Calculated properties

Tersoff (force field) gives Ge7 Si5 (P3m1) ((10-10) biaxial strain, ε = -3%) an energy relative to the unstrained cell of 23.34 meV/atom and a mean in-plane stress, positive in tension of -6.011 GPa.
SevenNet-0 (machine-learned potential) gives YScO3 (Pnma) a volume of 12.6 Å³/atom.
DFT-PBE gives Ge2 Pb1 Sn3 (P3m1) a formation energy of 0.16 eV/atom.
EAM (force field) predicts that Ag5Pd3 (I4/mmm) has a lowest optical phonon at the zone centre (negative if imaginary) of 72.52 cm⁻¹.
HSE06@PBE gives KLaZr2O6 (I-42m) (-3.6% biaxial strain in the (001) plane) (remark: doubtful: the pseudopotential, basis or grid may have caused an error) a calculated band gap of 5.97 eV.
DFT (r2SCAN) predicts that a sheet of BAs has an ionization energy of 5.09 eV.
PBE+U predicts that Ag1 Fe3 O12 V4 (R-3) has a lattice constant a of 10.52 Å and a lattice constant c of 6.573 Å.
DFT-PBE predicts that cubic Ba2BiTaO6 has a mean electron effective mass of 0.61 m_e.
DFT-PBEsol predicts that C2 Si1 Zr1 (R3m) (uniaxial strain ε = -0.8% along [0001]) (remark: without LO-TO splitting) has a highest zone-center phonon frequency of 774 cm-1.
MACE-MPA-0 (machine-learned potential) gives Ba2TaZrO6 (P4/mmm) a bulk modulus of 152 GPa.
DFT-PBE predicts that scandium orthoniobate (Cmmm) (uniaxial strain ε = +0.75% along [100]) has a volume of 12.2 Å³/atom.
DFT-PBE predicts that ordered CdS0.75Te0.25 (Amm2) has a longest distance from S to its first shell of neighbours of 2.636 Å.
DFT-PBEsol predicts that O3 Sn1 Zr1 (Pm-3m) has a lattice constant a of 4.130 Å, a density of 6.078 g/cm³ and a mean distance to the nearest neighbour of 2.236 Å.
DFT (LDA) predicts that α-quartz silicon(IV) oxide (P3_121) has a volume of 11.5 Å³/atom. Experimentally, it has a volume of 12.55 Å³/atom (diffraction).
DFT-PBE predicts that Cu3 Ni3 Sn2 (R-3m) (P = 10 GPa) has a lattice constant a of 4.165 Å, a lattice constant c of 20.63 Å, a density of 9.708 g/cm³, a mean distance to the nearest neighbour of 2.542 Å, a shortest distance from Sn to its first shell of neighbours of 2.536 Å and a longest distance from Sn to its first shell of neighbours of 2.984 Å.
DFT-PBEsol predicts that BaCaTi2O6 (P4/mmm) has a bulk modulus of 182 GPa.
DFT (r2SCAN) gives TiOsP (P-62m) a volume of 13.9 Å³/atom.
DFT-PBEsol predicts that HfWN2 (P-6m2) has a density of states within about 0.2 eV of the Fermi level of 0.332 states/eV per atom, a mean Fermi velocity of 2.747 10⁵ m/s, a shear modulus (Hill average) of 165.8 GPa, a Young's modulus (Hill average) of 424.4 GPa, an elastic constant C11 of 578.4 GPa and an elastic constant C12 of 208.7 GPa.
DFT-PBE predicts that ordered Ga0.5Al0.5Sb (P3m1) has a bulk modulus of 46 GPa.
DFT-PBEsol gives lead metastannate (I4/m) an energy relative to the Pm-3m structure of 26.87 meV/atom.
hybrid DFT (HSE06) predicts that Hf1 O5 W1 (I4mm) (P = 20 GPa) has a calculated band gap of 2.87 eV.
SevenNet-l3i5 (machine-learned potential) predicts that SrZn2Sb2 (P-3m1) (+1.5% uniaxial strain along [11-20]) has an energy relative to the unstrained cell of 0.928 meV/atom and a uniaxial stress, positive in tension of 0.697 GPa.
PBE+D3(BJ) predicts that I1 In2 P1 (R3m) (fixed In2PBr cell) has a hole mass (harmonic mean over directions) of 0.406 m_e.
DFT (LDA) predicts that Sn2SiGeO8 (Pmmn) has a calculated band gap of 1.45 eV.
MACE-MPA-0+D3(BJ) (machine-learned potential) gives ordered MoS1.75Se0.25 (P3m1) ((0001) biaxial strain, ε = -0.5%) an energy relative to the unstrained cell of 1.000 meV/atom and a mean in-plane stress, positive in tension of -1.794 GPa.
DFT (r2SCAN) predicts that ordered Si0.5Ge0.5 (P-6m2) ((0001) biaxial strain, ε_∥ = +1.6%, ε_⊥ = 0) has a lowest optical phonon at the zone centre (negative if imaginary) of 77.81 cm⁻¹.
DFT-PBE predicts that H4CoO2BrCl (Cm) (no spin) (remark: doubtful) has a lattice constant b of 8.386 Å.
DFT-PBE predicts that double perovskite Ba2ZnMoO6 (remark: without LO-TO splitting) has a highest zone-center phonon frequency of 737 cm-1. When Ba2ZnMoO6 (Fm-3m) is measured, the highest zone-centre phonon is 785 cm⁻¹ (powder, Raman).
PBE+D3(BJ) gives Mo2 Nb1 S8 Ta1 (P-6m2) (P = 4 GPa) a volume of 16.9 Å³/atom.
RPBE gives spinel FeCo2S4 a volume of 14.7 Å³/atom.
MACE-MPA-0 (machine-learned potential) gives Ba1 Ca1 O6 Sn2 (P4/mmm) a volume of 14.0 Å³/atom.
DFT (LDA) predicts that B1 rubidium chloride ((001) biaxial strain, ε = -3%) has a calculated band gap of 4.69 eV. Experimentally, unstrained RbCl (NaCl type, Fm-3m) has a band gap of 8.2 eV.